Within HSE06, a sheet of Nb2Se3 is found to have an electronic density of states near the Fermi level (within about 0.4 eV) of 0.302 states/eV per atom.
Within r²SCAN+D3(BJ), neutral O at an interstitial site (O_i) in orthorhombic PdAu3 [Pmm2] (32-atom supercell, Au-rich conditions) is found to have an E_form of 1.56 eV.
Within HSE12, a free-standing 2D crystal of monoclinic Ga2TeSe [C2/m] (1-layer) (remark: doubtful) is found to have a hole eff. mass (directional harmonic avg.) of 2.574 m_0.
WGaSe4 [C2/m] was studied in PBEsol, where its Debye temperature from elastic wave velocities equals 233.5 K.
The (100) face of monoclinic SrTeF6 [C2/m] (8.9 Å thick) was studied in HSE06, where its mean nearest-neighbor separation equals 2.050 angstrom, its slab thickness between the outermost nuclei equals 8.134 angstrom and its min. internuclear distance equals 1.860 angstrom.
Within PBEsol, the (110) face of monoclinic Pt4NiCu5 [C2/m] (10.9 Å thick) is found to have an electronic density of states near the Fermi level (within about 0.2 eV) of 0.917 states/eV per atom, a spin polarisation in the vicinity of the Fermi level of -20.03 % and a largest local magnetic moment (spin contribution) of 0.471 μ_B.
tetragonal LaRuIrAs2 [I-4m2] was studied in HSE06, where its theoretical E_gap equals 0.00 eV.
Se substituting for W (5-fold site) in La2W2O9 [P-1] (1 in 4) was studied in r²SCAN, where its theoretical maximum gap around the Fermi energy equals 3.667 eV and its theoretical energy gap between occupied and unoccupied states equals 3.667 eV.
Within PBEsol, the (100) face of tetragonal Pd7GaAs2 [I4/mmm] (3.9 Å thick) is found to have a workfunction of 4.84 eV.
Within HSE06, an Au dopant on a Be site (Au_Be) in orthorhombic BeCdSe2 [Pmn21] (sublattice concentration 1/8) is found to have a theoretical maximum gap around the Fermi energy of 2.042 eV and a theoretical energy gap between occupied and unoccupied states of 0.000 eV.
Nb substituting for V in RbVN2 [Fd-3m] (6.25% Nb) was studied in HSE06, where its theoretical maximum gap around the Fermi energy equals 1.350 eV and its theoretical energy gap between occupied and unoccupied states equals 1.350 eV.
The (11-20) face of rhombohedral Ge2Si7C [R3m] (7.5 Å thick) was studied in vdW-DF, where its electronic density of states near the Fermi level (within about 0.2 eV) equals 0.305 states/eV per atom.
The (11-20) surface of KBiSTe [R3m] (6.4 Å film) was studied in GW (G0W0 from r²SCAN), where its theoretical E_gap equals 2.70 eV.
Within mTASK, an O dopant on a Br site (O_Br) (site 2 of 2) in rhombohedral RbK2SbBr6 [R3] (sublattice concentration 1/18) is found to have a total spin moment m_s of the cell of 1 μ_B and a largest local magnetic moment (spin contribution) of 0.232 μ_B.
The (110) face of orthorhombic Hf3TaNi2 [Fmm2] (6.6 Å thick) was studied in HSE06, where its electronic density of states near the Fermi level (within about 0.2 eV) equals 0.728 states/eV per atom.
The (11-20) surface of IrB3 [P63/mmc] (7.3 Å film) was studied in LDA, where its workfunction equals 5.60 eV.
Within PBEsol, hexagonal Hf6AuAs2 [P-62m] is found to have a lowest zone-center optical phonon frequency (negative if imaginary) of 76.31 cm^-1.
Within r²SCAN, orthorhombic Sc3AgRh2Ge3 [Amm2] is found to have an electronic density of states near the Fermi level (within about 0.4 eV) of 0.483 states/eV per atom.
Within PBEsol, a film with its surfaces parallel to the (001) planes of Ni4Al (roughly 7 Å in thickness, outermost Al sites occupied by Ga) is found to have an electronic density of states near the Fermi level (within about 0.2 eV) of 1.373 states/eV per atom, a spin polarisation in the vicinity of the Fermi level of -40.68 % and a largest local magnetic moment (spin contribution) of 0.302 μ_B.
rhombohedral Pb2CdSnSe4 [R3m] was studied in PBEsol, where its lowest zone-center optical phonon frequency (negative if imaginary) equals 44.21 cm^-1.
Within r²SCAN-L, tetragonal MgVO2 [I41/amd] is found to have a theoretical maximum gap around the Fermi energy of 1.076 eV and a theoretical energy gap between occupied and unoccupied states of 1.076 eV.
The (010) face of orthorhombic Ti2Pd3 [Cmcm] (9.4 Å thick) was studied in MEAM (force field) (remark: doubtful), where its surface energy per unit area equals 2.01 J/m².
rhombohedral Ca2LaAg2Al7 [R-3m] was studied in r²SCAN, where its ΔE_f equals -0.39 eV/atom.
The (11-20) face of rhombohedral KLi2AsBr6 [R-3] (6.7 Å thick) was studied in PBEsol, where its mean nearest-neighbor separation equals 2.564 angstrom, its slab thickness between the outermost nuclei equals 4.844 angstrom and its min. internuclear distance equals 2.413 angstrom.
Within OFR2, orthorhombic BaZn2 [Imma] is found to have an electronic density of states near the Fermi level (within about 0.2 eV) of 0.615 states/eV per atom.
Within r²SCAN, the (10-11) face of trigonal PtAg2 [P-3m1] (6.9 Å thick) is found to have an electronic density of states near the Fermi level (within about 0.2 eV) of 0.435 states/eV per atom.
Within vdW-DF-C09, a film with its surfaces parallel to the (001) planes of Fe2Co (around 12 Å thick, {110} surface in the parent cubic setting, substitutional Ru on the outermost Fe sites) is found to have an electronic density of states near the Fermi level (within about 0.2 eV) of 1.466 states/eV per atom, a spin polarisation in the vicinity of the Fermi level of -26.97 % and a largest local magnetic moment (spin contribution) of 2.424 μ_B.
monoclinic Bi4Al3GaO12 [P2] was studied in PBEsol, where its atomic volume equals 13.4 Å³ per atom.
Within PET-OMat-S (machine-learned potential), tetragonal SrMg2InGe [I4mm] is found to have an atomic volume of 26.1 Å³ per atom.
Within HSE06, monoclinic Ag3PdAu2Sn8 [Pm] is found to have an electronic density of states near the Fermi level (within about 0.4 eV) of 0.340 states/eV per atom.
Within r²SCAN+SOC, the (110) surface of Ti3Ir [Fm-3m] (11.0 Å film) is found to have a surface energy per unit area of 2.15 J/m².
Within PBEsol, CaF2 [P42/mnm] is found to have an atomic volume of 15.7 Å³ per atom. In experiments on CaF2 (Fm-3m), the volume is 13.59 Å³/atom (diffraction).